Simulation summary

## VSiC2 (space group P3m1), -1% uniaxial strain along [11-20]
DFT (r2SCAN) results
calculated band gap: 0.00 eV

## HgPbSe$_2$ (space group I-42d, no. 122)
GW (G0W0 from HSE06) results
calculated band gap: 1.83 eV

## AgSO3 (space group C2/m)
r2SCAN+D3(BJ) results
calculated band gap: 0.00 eV

## FTeY (space group P6$_3$/mmc, no. 194), +3.6% uniaxial strain along [11-20]
DFT (r2SCAN) results
calculated band gap: 0.82 eV

## SnTeS4 (space group P2/m), +4.5% shear strain between [100] and [010]
evGW@r2SCAN results
calculated band gap: 1.45 eV

## Sb$_2$SnTe$_4$ (space group R-3m, no. 166), -1.5% uniaxial strain along [1-100]
hybrid DFT (HSE06) results
calculated band gap: 0.50 eV

## CuGaMn$_2$ (space group P4/mmm, no. 123)
WC results
calculated band gap: 0.00 eV

## Br$_5$ClGeRb$_2$ (space group I4mm, no. 107), on the lattice of Cs2GeClBr5
CAM-B3LYP results
calculated band gap: 4.99 eV

## C$_{30}$H$_{12}$O$_4$ (space group P-1, no. 2), at 4 GPa
r2SCAN+D3(BJ) results
remark: doubtful: the cell isn't fully relaxed
calculated band gap: 1.23 eV
measured: C30H12O4 (P-1): optical gap = 2.2 eV (film, UV-vis absorption onset)

## Li$_3$Sn (space group Fm-3m, no. 225)
TM results
calculated band gap: 0.00 eV

## CaNiSi$_2$ (space group Cmmm, no. 65)
TM results
calculated band gap: 0.00 eV

## La$_2$Mo$_4$O$_{15}$ (space group P2$_1$/c, no. 14), +0.5% biaxial strain in the (001) plane
DFT (r2SCAN) results
calculated band gap: 3.68 eV

## CaH$_6$IrNa (space group P4/nmm, no. 129), +1.6% biaxial strain in the (001) plane
hybrid DFT (HSE06) results
calculated band gap: 4.75 eV

## C$_4$Cl$_6$ (space group C2/m, no. 12)
rVV10 results
calculated band gap: 3.72 eV

## hexagonal perovskite Cl$_3$CsMg
PBEsol+U results
calculated band gap: 5.14 eV
measured: band gap = 8.5 eV

## ScPtAuCu (space group Pmmm), +2.25% biaxial strain in the (001) plane
PBEsol+SOC results
calculated band gap: 0.00 eV

## MoNb$_{10}$ (space group C2/m, no. 12), at 6 GPa
DFT (r2SCAN) results
calculated band gap: 0.00 eV

## C$_6$H$_4$BrNO$_3$ (space group P2$_1$/c, no. 14), at 1 GPa
optB88-vdW results
calculated band gap: 1.56 eV

## Ti2Ag (space group Cmmm)
HISS results
calculated band gap: 0.00 eV

## IrPSb (space group P2$_1$/c, no. 14), -0.8% biaxial strain in the (001) plane
hybrid DFT (HSE06) results
calculated band gap: 1.47 eV

## C$_{10}$H$_{22}$MnN$_4$O$_{16}$P$_4$ (space group P-1, no. 2), at 2.5 GPa
HSEsol results
calculated band gap: 4.57 eV

## C2N4O4S3 (space group C2/c), at 1.5 GPa
rVV10 results
calculated band gap: 1.44 eV

## CrSe$_4$Te$_2$W$_2$ (space group P3m1, no. 156), +1.5% biaxial strain in the (0001) plane
rev-vdW-DF2 results
calculated band gap: 0.60 eV

## La$_3$NbO$_7$ (space group Pnma, no. 62)
GW (G0W0 from r2SCAN) results
calculated band gap: 4.77 eV
measured: La3NbO7 (phase not stated): band gap = 3.9 eV (powder)